Simulation summary

[rVV10] NOF [P212121] (remark: without LO-TO splitting): top optical phonon = 2000 cm-1
[rVV10] HfSe2Br2 [P-1]: bulk modulus = 26 GPa
[HSE06 hybrid DFT] La3FeBi [R3m], -1% biaxial strain in the (0001) plane: volume = 28.8 Å³/atom
[r2SCAN meta-GGA] Pb4CdSTe4 [R-3m], +1% strain applied along the [1-100] axis: lowest optical phonon at the zone centre (negative if imaginary) = 16.45 cm⁻¹
[DFT (PBEsol)] Sc2InAlN4 [Pm], +2% strain applied along the [010] axis (remark: without LO-TO splitting): top optical phonon = 662 cm-1
[r2SCAN meta-GGA] B31 NiSi: lattice constant a = 5.091 Å, lattice constant b = 3.361 Å, lattice constant c = 5.562 Å, density = 6.056 g/cm³, mean distance to the nearest neighbour = 2.263 Å; vs experimental value: a = 5.178, b = 3.331 Å (orthorhombic Pnma, Pnma setting, powder XRD, on the paper's own axes), density = 5.86 g/cm³ (B31 (MnP type))
[mBEEF] Hf3MoIr2 [Cmmm]: density of states within about 0.2 eV of the Fermi level = 0.389 states/eV per atom
[r2SCAN meta-GGA] paramontroseite VO2 [Pnma], -2% biaxial strain in the (001) plane: lowest optical phonon at the zone centre (negative if imaginary) = 84.47 cm⁻¹